{"formula": "ilmenite-type MnNiO3", "case": "(0001)-oriented surface, thickness t = 18.2 Å", "xc": "GGA-PBE", "remark": "not the ground state; doubtful", "surface energy [J/m2]": 0.26}
{"formula": "rock-salt NiO", "xc": "rigid-ion Morse (force field)", "remark": "not the ground state", "volume [Å³/atom]": 9.2, "measured": "volume 9.11 Å³/atom (diffraction)"}
{"formula": "Cs3BrI2", "sg": "No. 123", "xc": "SevenNet-0+D3(BJ) (machine-learned potential)", "volume [Å³/atom]": 44.9}
{"formula": "zinc-blende ZnS", "case": "neutral V_Zn center, 32-atom supercell, Zn-rich conditions", "xc": "GGA-PBE", "defect formation energy [eV]": 4.10}
{"formula": "yuanjiangite (AuSn)", "case": "(10-10)-oriented surface, thickness t = 11.5 Å", "xc": "r²SCAN", "remark": "doubtful: it includes the strain energy of another functional's geometry", "surface energy [J/m2]": 0.62}
{"formula": "LiGaAsI", "sg": "No. 160", "xc": "r²SCAN", "mean electron mass [m_e]": 0.09}
{"formula": "SrGaSiH", "sg": "No. 156", "case": "(11-20)-oriented surface, thickness t = 4.2 Å", "xc": "HSE06@PBE", "calculated band gap [eV]": 1.10}
{"formula": "Bi2Sb4Te9", "sg": "No. 12", "case": "ultrathin sheet, layer count 1", "xc": "PBE+D3(BJ)", "electron affinity [eV]": 4.20}
{"formula": "KSbS2", "sg": "No. 15", "case": "(001)-oriented surface, thickness t = 5.9 Å", "xc": "GGA-PBEsol", "ionization energy [eV]": 4.84}
{"formula": "CdMnBr2Cl2", "case": "ultrathin sheet", "xc": "WC", "largest spin moment on one atom [μB]": 4.372}
{"formula": "AlP", "sg": "No. 44", "case": "Te_P center, +0.8% (110) epitaxial strain, dopant fraction 1/16", "xc": "GGA-PBE", "substitution energy [eV]": 1.47}
{"formula": "ordered HfS1.5Se0.5", "sg": "No. 8", "case": "ultrathin sheet, layer count 2", "xc": "rVV10", "mean electron mass [m_e]": 0.39}